Calculated properties

Task: estimate the HSE12s result for TaRu$_2$In (Fm-3m, no. 225).
Answer: volume per atom 15.6 A^3/atom

Q: What does rev-vdW-DF2 give for trigonal Sn2Zn2TeSSe2 (P3m1) (superlattice, 1/1 stacking)?
A: The volume per atom is 28.0 A^3/atom.

Task: estimate the PET-OMat-S (machine-learned potential) result for Sn$_3$Pb$_3$S$_2$Te$_4$ (Pm, no. 6).
Answer: enthalpy of formation -0.38 eV atom⁻¹

Task: estimate the MS1 result for Fe$_2$CoPdNi$_4$ (P4/mmm, no. 123) (1 + 1 superlattice).
Answer: net magnetic moment μ 1.40 Bohr magnetons per atom

Q: What does DFT-PBEsol give for NbVC$_2$ (Pmmn, no. 59) (2 + 2 superlattice)?
A: The calculated E$_{gap}$ is 0.00 eV.

Task: estimate the DFT-PBEsol result for Na$_2$SrSeS (P3m1, no. 156) (3 + 3 superlattice).
Answer: enthalpy of formation -1.46 eV atom⁻¹

Q: What does HISS give for B2 NiMn?
A: The volume per atom is 13.0 A^3/atom.
In experiments on it, the volume is 13.23 Å³/atom (diffraction).

Q: What does DFT-PBEsol give for cubic perovskite BaNbO3 (Pm-3m)?
A: The enthalpy of formation is -2.97 eV atom⁻¹.